Formula & Symmetry & Case & Functional & Result & experiment \\
\hline
GeSi₃H & - & sheet, H → F in the outermost H layer & GGA-PBEsol & EA 6.44 eV & - \\
CsI₃ (cesium triiodide) & Pnma, orthorhombic & - & GGA-PBE & E_f -1.00 eV per atom & formation enthalpy = -361.9 kJ/mol (298.15 K, National Bureau of Standards evaluation of measurements) \\
PbSi₄C₅ & R3m, rhombohedral & B-for-C substitution (site 3 of 5), 1 in every 15 substituted & GGA-PBE & lattice constant a 3.211 angstrom; c lattice constant 40.43 angstrom; mean dopant–nearest-neighbour distance 1.939 angstrom; atomic volume change ΔΩ/Ω0 0.609 % & - \\
ordered Mg₃Sb₀.₅As₁.₅ & Cm, monoclinic & neutral vacancy on the Mg sublattice (site 1 of 6), 30-atom supercell & r²SCAN & average outward displacement of the defect's nearest neighbors 0.038 angstrom; maximum host-atom displacement Δr_max 0.252 angstrom & - \\